Calculated properties

r²SCAN gives Cu6ZnBi (Pmm2) (-2% equibiaxial strain in (010)) a cell volume per atom of 14 Å³/atom.
vdW-DF-cx gives Be5Hf (P6/mmm) (remark: doubtful: the result may have an error that comes from the set-up or the analysis) a G_VRH of 116.8 GPa, a Young's modulus (Voigt–Reuss–Hill average) of 288.7 GPa, an elastic stiffness coefficient c11 of 283.4 GPa, an elastic stiffness coefficient c12 of 162.9 GPa, an elastic stiffness coefficient c13 of 97.42 GPa and an elastic stiffness coefficient c33 of 360.2 GPa.
PET-MAD-S 1.6 (machine-learned potential) gives ordered HfSi0.75Ge0.25 (P2/m) a G_VRH of 43.56 GPa, a Young's modulus (Voigt–Reuss–Hill average) of 116.3 GPa, a Poisson's ratio (Voigt–Reuss–Hill average) of 0.335, an aggregate compressional wave velocity VP of 4.164 km/s, a vt (polycrystal) of 2.073 km/s and an elastic Debye temperature θD of 265.1 K.
PBE+U gives TiVO4 (P2_1/m) (-4.5% equibiaxial strain in (100)) (remark: doubtful: the cell's symmetry or starting geometry may have kept it from a lower structure) a conduction-band effective mass of 1.38 m_e.
GGA-PBEsol predicts that CsNaF2 (R-3m) has a computed band gap of 5.3 eV.
HSE gives a two-dimensional crystal of WS2 (tungsten disulphide) a computed band gap of 2.3 eV.
GGA-PBEsol predicts that β-silicon nitride (P6_3/m) (+1.6% biaxial strain parallel to (0001), zero out-of-plane strain) has a static relative permittivity of 8. In experiments on unstrained Si3N4 (β, P63/m), the static permittivity is 7.9 (ceramic, 298 K).
GW (G₀W₀@LDA) predicts that ordered In0.5Al0.5N (P3m1) (in the unit cell of GaAlN2) has a computed lowest direct bandgap of 2.858 eV. Experiment gives In0.5Al0.5N (alloy, wurtzite, P63mc) an optical gap of 2.56 eV (film, sputtered on sapphire, degenerate n-type 10^20-10^21 cm-3, Burstein-Moss shifted).
PBEsol+D3 predicts that RbSn2Sb3O12 (R-3) has a conduction-band effective mass of 0.38 m_e.
SevenNet-l3i5 (machine-learned potential) gives KSn4P3O12 (R3c) (-2.4% equibiaxial strain in (0001)) (remark: doubtful: this method may have relaxed the cell to another structure than the given one) a cell volume per atom of 18 Å³/atom. As measured, unstrained KSn4P3O12 (R3c) has a volume of 16.74 Å³/atom (293 K, diffraction).
GGA-PBEsol predicts that ordered In0.5Ga0.5N (Pmc2_1) (uniaxial strain ε = -1.5% along [010]) has a longest N–neighbour distance in the first coordination sphere of 2.166 Å and an average transverse strain of 0.438 %.
revPBE gives Ni2Cu3 (C2/m) (remark: doubtful) a density of states within about 0.2 eV of the Fermi energy of 0.758 states/eV per atom.